Computed values

formula  symmetry  system  measured  functional  remark  result
TiCrAlC  P-3m1  (10-10) surface, 12.8 Å film  -  DFT-PBEsol  doubtful: it includes the strain energy of another functional's geometry  surface energy γ 3.04 J/m^2
Al₄Ga₃InP₆As₂  Pm  -  -  DFT-PBEsol  -  ρ 3.704 g/cm³; nearest-neighbor distance averaged over all atoms 2.379 angstrom; a-axis length 6.816 angstrom; lattice parameter b 3.930 angstrom; lattice parameter c 13.04 angstrom; ∠(a, c) of the conventional cell 99.99 degrees
TaMoTe2Se2  -  sheet  -  DFT-PBEsol  -  nearest-neighbor distance averaged over all atoms 2.600 angstrom; geometric thickness (center to center of the outermost atoms) 3.868 angstrom; a-axis length 3.337 angstrom; lattice parameter b 5.969 angstrom; Te–neighbour distance averaged over the 3 closest atoms 2.756 angstrom; Se–neighbour distance averaged over the 3 closest atoms 2.548 angstrom
ScVBr6  P-31m  -  -  DFT (LDA)  -  largest atomic spin magnetic moment 1.761 μB
Ag₂BaSe₂  I4/mmm  neutral interstitial Ag, 25-atom cell  -  DFT-PBE  -  largest host-atom relaxation distance 2.279 angstrom
ordered Ge₀.₅Si₀.₅O₂  C222₁  neutral O vacancy (site 1 of 2), 24-atom cell  -  HSE06@PBE  -  calculated widest band gap in the vicinity of the Fermi level 5.746 eV; calculated E_gap (HOMO-LUMO) 5.746 eV
stishovite (SiO2)  P42/mnm  (110) surface, 5.9 Å film  SiO2 (amorphous): ionisation energy 9.4 eV  HSE06@PBE  -  E_vac − E_VBM 9.50 eV
Hf2ZrSeS5  -  sheet  -  HSE06@PBE  -  E_vac − E_VBM 6.55 eV
ordered PbS₀.₅Se₀.₅(110)  P4/mmm  9.0 Å film  -  WC  -  E_vac − E_VBM 4.34 eV
AgCuAl4  Cmme  -  -  EAM (force field)  doubtful: it relaxed to a cell whose proportions differ from the given one's by over 8%  mean atomic volume 17.2 Å³ per atom
HfZr2N3  P-3m1  -  -  PET-OMAD-S (machine-learned potential)  -  Hill shear modulus 141.6 GPa; Hill Young's modulus E_H 357.4 GPa; elastic stiffness c11 427.4 GPa; elastic stiffness c12 139.2 GPa; elastic stiffness c13 185.3 GPa; elastic stiffness c33 381.2 GPa
ordered CdS₀.₂Te₀.₈(11-20)  R3m  4.6 Å film  -  DFT-r2SCAN  -  calculated bandgap 2.35 eV
ordered Sb₂S₁.₅Se₁.₅  Pmn2₁  nanosheet, 1 layer  -  PBE0@PBE  doubtful  electron affinity 3.85 eV
monoclinic CoGe(100)  -  17.0 Å film  -  DFT-PBEsol  -  electronic DOS in a window of about ±0.2 eV centered on the Fermi energy 0.676 states/eV per atom
FeNi4  I4/m  neutral Ni vacancy, 30-atom cell, Fe-rich  -  DFT-PBE  -  defect formation enthalpy ΔH_f 1.50 eV
NbTaO₅(100)  Pmn2₁  9.6 Å film  -  PBE+rVV10L  doubtful: it includes the strain energy of another functional's geometry  surface energy γ 0.85 J/m^2
SnSi₅C₆  Pm  -  -  PET-MAD-S 1.6 (machine-learned potential)  -  formation energy per atom -0.08 eV atom⁻¹
RuVSi(110)  F-43m  8.0 Å film  -  DFT-PBEsol  -  nearest-neighbor distance averaged over all atoms 2.380 angstrom; separation of the film's two opposite outermost atomic planes 5.992 angstrom; shortest interatomic distance d_min 2.329 angstrom
orthorhombic InS(001)  Pnnm  3.9 Å film  -  PBE+D4  doubtful: it includes the strain energy of another functional's geometry  surface energy γ 0.33 J/m^2
zinc-blende AlP  F-43m  -  band gap 2.5 eV  DFT-PBEsol  -  calculated bandgap 1.49 eV
CuAl(10-10)  R-3m  6.3 Å film  -  PBE+rVV10L  -  electronic DOS in a window of about ±0.2 eV centered on the Fermi energy 0.327 states/eV per atom
fcc Pt  -  substitutional Zn atom, 1 in 27  -  PET-OMat-S (machine-learned potential)  -  energy of substitution -1.46 eV
ordered Mg₀.₆Zn₀.₄O  C2/m  -  -  DFT-r2SCAN  -  calculated lowest direct band-gap energy E_dir 4.107 eV
Hf₃As₂S₃(10-10)  P-62m  12.3 Å film  -  MACE-MPA-0 (machine-learned potential)  -  surface energy γ 1.37 J/m^2
Y₃LiS₃TeSe  P-6  -  -  SCAN  -  mean atomic volume 36.4 Å³ per atom
ZrCo₂Si₂  I4/mmm  -  -  DFT (LDA)  doubtful: it includes the strain energy of another functional's geometry  formation energy per atom -0.92 eV atom⁻¹
Ga₄In₂As₅N  Cm  -  -  PET-OMat-S (machine-learned potential)  -  mean atomic volume 23.2 Å³ per atom
MoW₂S₃Se₃  Cm  nanosheet, 1 layer  -  DFT (LDA)  doubtful  E_vac − E_VBM 5.95 eV
In3Ga3AlBN8  Cm  -  -  DFT (LDA)  -  electron effective mass 0.12 m₀
BiSbS₃  R3m  -  -  HSE06+D3(BJ)-ATM  -  calculated bandgap 0.83 eV
L10 FeNi(110)  -  8.9 Å film  -  DFT-PBE  -  net magnetic moment μ 1.71 μB per atom
ordered NaCl₀.₆Br₀.₄(001)  C2/m  12.8 Å film  -  DFT-PBEsol  -  electron affinity 2.10 eV